DFT results

TASK predicts that GaAl2As2Sb [I-4m2] (+2.25% uniaxial strain along [100]) has a theoretical direct band gap of 1.780 eV.

hybrid DFT (HSE06) predicts that tetragonal Ca₂SrNAs [P4/mmm] has a theoretical direct band gap of 1.047 eV.

As measured, BaZrO3 (Pm-3m) has a smallest direct gap of 4.86 eV (cubic perovskite, UV-visible transmittance). HSEsol+SOC predicts that cubic BaZrO3 [Pm-3m] has a theoretical direct band gap of 4.820 eV.

hybrid DFT (HSE06) predicts that orthorhombic In₂ScAlN₄ [Cmmm] has a theoretical direct band gap of 2.224 eV.

hybrid DFT (HSE06) gives orthorhombic LaSCl [Pnma] a theoretical direct band gap of 2.734 eV.

hybrid DFT (HSE06) predicts that Ba4SrAu2S7O [Cm] (-1.5% biaxial strain in the (100) plane) has a theoretical direct band gap of 1.183 eV.

DD-RSH-CAM gives cubic ZrCdF₆ [Fm-3m] a theoretical direct band gap of 13.23 eV.

WC predicts that trigonal Cd₃PbS₂Te₂ [P3m1] has a theoretical direct band gap of 0.268 eV.

hybrid DFT (HSE06) gives BeSeO4 [I-4] a theoretical direct band gap of 6.886 eV.

r²SCAN+rVV10 predicts that cubic AuSrBaAs [F-43m] has a theoretical direct band gap of 1.105 eV.

vdW-DF2 gives rhombohedral Sb₂Te₃ ([1-100], [11-20] shear strain component = +2.4%) (remark: doubtful: the gap is so narrow that the bands may be crossed or inverted) a theoretical direct band gap of 0.114 eV.

DD-RSH-CAM predicts that GaAlN2 [Pmn21] (-4.5% biaxial strain in the (001) plane, other dimensions held) has a theoretical direct band gap of 5.463 eV.